Calculated properties

| compound | space group | system | experimental value | method | remark | result |
|---|---|---|---|---|---|---|
| Pd2Mn3Ni2 | Fmm2 | - | - | PBEsol | doubtful | unit cell dimension a 3.748 Å; b lattice parameter 3.749 Å; unit cell dimension c 24.54 Å; crystallographic density D$_{x}$ 9.538 g cm⁻³; mean distance to the closest neighbouring atom 2.501 Å; mean bond length at the Mn site for 12-fold coordination 2.591 Å |
| ZrSe2 | Pca21 | (100) surface, 13.3 Å film | ZrSe2 (P-3m1): ionisation energy = 6.12 eV (single crystal, (001) face, photoemission) | LAK | - | ionization potential (IP) 4.5 eV |
| BaAuIn$_{3}$(100) | I4mm, no. 107 | film 7.1 angstroms in thickness | - | HSE06 | - | calculated energy band gap 0.0 eV |
| Y$_{8}$NSe$_{3}$S$_{3}$ | R$\bar{3}$m, no. 166 | V$_{S}^{0}$ center, 30-atom cell, chemical potentials of the pure elements | - | r2SCAN | - | E$_{f}$ 4.8 eV |
| TaRhGe | Pnma | (010) surface, 5.7 Å film | - | WC | - | E$_{vac}$ − E$_{F}$ 4.5 eV |
| MnPtCu$_{2}$ | P4/mmm, no. 123 | - | - | PBEsol | - | N(E) within ~0.4 eV of E$_{F}$ 0.408 states/eV per atom; spin polarization near E$_{F}$ -31.81 %; max. atomic spin moment m$_{s}$ 3.761 μ_B |
| Al7P4As3 | Cm | - | - | HSE06 | - | calculated widest gap in the density of states around E$_{F}$ 2.128 eV; calculated energy gap between occupied and unoccupied states 2.128 eV |
| CoNiSi4 | Pmmn | Al substituting for Co, 1 in 4 | - | MACE-MPA-0 (machine-learned potential) | - | energy of substitution 3.4 eV |
| IrNi$_{3}$Ge$_{2}$ | Pmc2$_{1}$, no. 26 | Ga$_{Ge}$ center (next to 4 Ir and 5 Ni), sublattice concentration 1/8 | - | PBEsol | - | energy of substitution -0.1 eV |
| OII-hafnium dioxide | - | Re$_{Hf}$ center, sublattice concentration 1/8 | undoped HfO2 (amorphous): band gap = 5.7 eV (electron energy loss spectroscopy) | HSE06 | - | calculated widest gap in the density of states around E$_{F}$ 2.614 eV; calculated energy gap between occupied and unoccupied states 2.614 eV; total spin magnetic moment of the cell 3 μ_B |
| inverse spinel nickel(II) aluminate | Imma, no. 74 | Ni$_{Al}^{0}$ center (6-fold site), 28-site supercell | undoped NiAl2O4 (spinel, Fd-3m): optical gap = 3.34 eV (ceramic, 298 K, direct-transition plot, UV-Vis absorption) | r2SCAN | - | calculated widest gap in the density of states around E$_{F}$ 2.148 eV; calculated energy gap between occupied and unoccupied states 0.000 eV |
| K$_{2}$TeI$_{2}$Br$_{2}$ | Fmmm, no. 69 | - | - | HSE06 | - | crystallographic density D$_{x}$ 3.583 g cm⁻³; mean distance to the closest neighbouring atom 3.015 Å; unit cell dimension a 8.964 Å; b lattice parameter 10.49 Å; unit cell dimension c 12.21 Å; mean shortest distance from I to any other atom 2.952 Å |
| Ba$_{4}$LaRu$_{3}$O$_{12}$ | C2/m, no. 12 | Fe$_{Ru}$ center (site 1 of 2), sublattice concentration 1/6 | - | r2SCAN | doubtful | energy of substitution -1.1 eV |
| Sc$_{3}$FeRu$_{2}$Si$_{3}$ | Amm2, no. 38 | - | - | r2SCAN | - | V/N 15 A^3/atom |
| Hg$_{2}$ZnSe$_{3}$(11$\bar{2}$0) | P3m1, no. 156 | film 10.5 angstroms in thickness | - | PBEsol+D3(BJ) | doubtful: it includes the strain energy of another functional's geometry | γ$_{surf}$ 0.5 J/m^2 |
| UPtAl(10$\bar{1}$0) | P$\bar{6}$2m, no. 189 | film 17.8 angstroms in thickness | - | LDA | doubtful: it includes the strain energy of another functional's geometry | γ$_{surf}$ 2.0 J/m^2 |
| Ga3Al3N4P2 | P-4m2 | - | - | HSE12 | - | calculated widest gap in the density of states around E$_{F}$ 1.615 eV; calculated energy gap between occupied and unoccupied states 1.615 eV |
| HfZrS$_{6}$ | - | 2D sheet | - | SevenNet-l3i5 (machine-learned potential) | - | maximum phonon frequency at Γ (simulation cell) 492.3 cm-1; ΔE$_{mix}$ vs. isostructural 2D ZrS$_{3}$ and 2D HfS$_{3}$ 1.142 meV/atom |
| VW$_{2}$GeSi$_{5}$(100) | Fmm2, no. 42 | film 9.0 angstroms in thickness | - | PBEsol | - | mean distance to the closest neighbouring atom 2.527 Å; film thickness measured between the outermost atomic centers 7.076 Å; shortest nearest-neighbor distance 2.485 Å |
| Hf$_{4}$C$_{3}$(10$\bar{1}$1) | R$\bar{3}$m, no. 166 | film 5.6 angstroms in thickness | - | PBEsol | - | N(E) within ~0.2 eV of E$_{F}$ 0.714 states/eV per atom |
| Ca$_{2}$Pt$_{3}$AlGe$_{4}$ | P$\bar{4}$m2, no. 115 | V$_{Pt}^{0}$ center (4-fold site), 30-site supercell | - | HSE06 | - | N(E) within ~0.4 eV of E$_{F}$ 0.323 states/eV per atom |
| barium aluminum niobate | P4/mmm, no. 123 | Al$_{i}^{0}$ center, 30-site supercell | - | PBEsol+DMFT | - | highest long-lived on-site d-electron moment in the paramagnetic (PM) phase 0.534 μ_B; maximum instantaneous local moment of a d shell 1.529 μ_B |
| Cd$_{7}$Se$_{6}$Te | R3m, no. 160 | V$_{Se}^{0}$ center (site 6 of 6), 42-site supercell | - | r2SCAN | - | calculated widest gap in the density of states around E$_{F}$ 0.493 eV; calculated energy gap between occupied and unoccupied states 0.493 eV |
| Sr$_{2}$Ni$_{4}$Mg$_{3}$Zn$_{3}$ | Cmmm, no. 65 | - | - | PET-OMat-S (machine-learned potential) | - | V/N 19 A^3/atom |